Computed values

When Sr2TiNbO6 (space group P4/mmm) (+2.4% biaxial strain in the (100) plane, other dimensions held) is calculated with r2SCAN, the near-Fermi-level density of states (DOS, window half-width ≈ 0.2 eV) is 0.235 states/eV per atom, the strain energy is 17.90 meV/atom and the mean in-plane stress (negative in compression) is 9.352 GPa.
When sodium magnesium lead oxide (Na₂MgPbO₄) (space group I-4m2) (P = 3 GPa) is calculated with PBEsol, the calculated minimum direct band gap is 1.535 eV.
When Si₃C₂ (space group Imm2) (P = 15 GPa) is calculated with GFN1-xTB (tight binding), the near-Fermi-level density of states (DOS, window half-width ≈ 0.2 eV) is 0.251 states/eV per atom.
When the Fe-Pt-Ni compound Fe₆PtNi (space group P4/mmm) (uniaxial strain ∥ [110]: -0.75%) is calculated with PBEsol, the near-Fermi-level density of states (DOS, window half-width ≈ 0.2 eV) is 1.003 states/eV per atom, the electron spin polarization in an energy window around E_F is -53.73 %, the maximum local spin moment is 2.674 μB, the strain energy is 0.158 meV/atom and the tension-positive uniaxial stress is -0.496 GPa.
We ran SCAN on wurtzite GaAs (space group P63mc) and found that its calculated minimum direct band gap is 0.755 eV. Experimentally, GaAs (F-43m) has a band gap of 1.42 eV (298 K, direct).
We ran PBEsol on Cu3Au-type ScPt₃ (remark: doubtful: it includes the strain energy of another functional's geometry) and found that its enthalpy of formation is -1.05 eV per atom. Measurements on ScPt3 (Pm-3m) find a formation enthalpy of -380 kJ/mol.
We ran r2SCAN on Si₈C₅Ge₃ (space group Pm) (P = 5 GPa) and found that its maximum first-shell bond length around silicon is 1.944 Å and its volumetric strain is -3.417 %.
We ran PET-OMat-S (machine-learned potential) on CuAu-ordered AlGaAs₂ (space group P-4m2) and found that its B_0 is 63 GPa.
We ran MACE-MPA-0 (machine-learned potential) on the Mn-Fe-Co-Ni compound MnFe₂Co₄Ni₅ (space group Pmmm) and found that its atomic volume is 11.3 Å³/atom.
We ran r2SCAN on Si2GeO6 (space group C222) (-1% biaxial strain in the (010) plane) and found that its strain energy is 1.797 meV/atom and its mean in-plane stress (negative in compression) is -1.887 GPa.
We ran PBE on BaFe2PBi (space group I4mm) (remark: doubtful: it includes the strain energy of another functional's geometry) and found that its enthalpy of formation is -0.30 eV per atom.
When the Fe-Co-Pt-Ni compound Fe₂CoPt₃Ni₂ (space group Pmm2) (biaxially strained by +1% in the (001) plane) is calculated with MACE-MPA-0 (machine-learned potential), the strain energy is 2.331 meV/atom and the mean in-plane stress (negative in compression) is 2.784 GPa.
When lithium nickel tungsten oxide (Li₂NiW₂O₈) (space group P-1) (+2% equibiaxial strain in (010), other strain components zero) is calculated with LDA+U, the net magnetization is 0.15 Bohr magnetons per atom.
When samarium nickel silicide (SmNi₃Si₂) (space group P6/mmm) is calculated with PBE, the atomic volume is 14.3 Å³/atom.
When tantalum germanide (Ta₅Ge₃) (space group I4/mcm) (uniaxial strain ∥ [110]: -1%) is calculated with PBE, the atomic volume is 16.7 Å³/atom.
When the Li-In compound Li₃In₂ (space group R-3m) is calculated with r2SCAN, the near-Fermi-level density of states (DOS, window half-width ≈ 0.2 eV) is 0.199 states/eV per atom.
We ran PBE on the Sn-Ag-In compound SnAg₂In (space group Fm-3m) (P = 12 GPa) and found that its unit-cell parameter a is 6.765 Å, its mass per unit volume is 9.637 g cm⁻³ and its mean nearest-neighbor separation is 2.929 Å.
We ran MACE-MPA-0 (machine-learned potential) on strontium antimonide (Sr₃Sb₄) (space group Fdd2) and found that its enthalpy of formation is -0.81 eV per atom.
When lutetium gallium aluminum oxide (LuGa₂AlO₆) (space group R3) is calculated with MACE-MPA-0+D3(BJ) (machine-learned potential), the B_0 is 186 GPa.
We ran PBE on magnesium zinc oxide (MgZnO₂) (space group R-3m) (biaxially strained by -2% in the (0001) plane) and found that its electron effective mass m* is 0.27 m0.
When SnGe₆C (space group P3m1) (uniaxial strain ∥ [0001]: +3%) is calculated with r2SCAN, the atomic volume is 21.6 Å³/atom.
We ran PBE+D3(BJ) on portlandite CaH₂O₂ (biaxially strained by +0.75% in the (0001) plane) (remark: without LO-TO splitting) and found that its highest Γ-point phonon frequency is 3718 cm^-1. In experiments on unstrained CaH2O2 (brucite type, P-3m1), the highest zone-centre phonon is 3645 cm⁻¹ (powder, infrared spectroscopy).
We ran r2SCAN on Ga₄HfGeSi₂O₁₄ (space group Cm) and found that its mass per unit volume is 5.333 g cm⁻³, its mean nearest-neighbor separation is 1.743 Å, its unit-cell parameter a is 10.27 Å, its unit cell dimension b is 7.924 Å, its unit-cell edge length c is 6.501 Å and its conventional unit cell angle β is 107.6 deg.
When mercury lead oxide (HgPbO₃) (space group R32) (biaxially strained by -1% in the (0001) plane) is calculated with r2SCAN, the out-of-plane strain ε_⊥ for the (0001) orientation is 1.274 %.
We ran PBE+D3(BJ) on NbSnS₃Se (space group P3m1) and found that its near-Fermi-level density of states (DOS, window half-width ≈ 0.2 eV) is 0.521 states/eV per atom.
When rhombohedral Sb (biaxially strained by +1% in the (0001) plane) is calculated with LDA (remark: without LO-TO splitting), the highest Γ-point phonon frequency is 143 cm^-1. Experiment gives unstrained Sb (A7 (Sb-I), R-3m) a highest zone-centre phonon of 149.8 cm⁻¹ (300 K, Raman spectroscopy).
We ran PBEsol on In₂B₂AsSb₃ (space group Pmm2) and found that its near-Fermi-level density of states (DOS, window half-width ≈ 0.2 eV) is 0.177 states/eV per atom.
When Fe3SnSi (space group R3m) is calculated with PBE, the unit-cell parameter a is 5.126 Å, the unit-cell edge length c is 18.98 Å, the mass per unit volume is 7.252 g cm⁻³, the mean nearest-neighbor separation is 2.477 Å, the minimum first-shell distance around Si is 2.456 Å and the maximum first-shell bond length around silicon is 2.570 Å.
We ran PBEsol on tantalum oxide (Ta₂O₅) (space group Cmmm) and found that its maximum first-shell bond length around tantalum is 2.195 Å.
When BiPSe₄ (space group Cmcm) is calculated with PET-OMat-S (machine-learned potential), the enthalpy of formation is -0.09 eV per atom.
We ran GFN1-xTB (tight binding) on B₆N₅As (space group R32) and found that its elastic stiffness c13 is 8.13 GPa, its elastic stiffness c33 is 35.13 GPa and its elastic stiffness c44 is 8.39 GPa.
We ran PBEsol on hafnium titanium oxide (HfTi₃O₈) (space group P2/m) (biaxially strained by -1.5% in the (001) plane) and found that its calculated electronic band gap is 2.03 eV.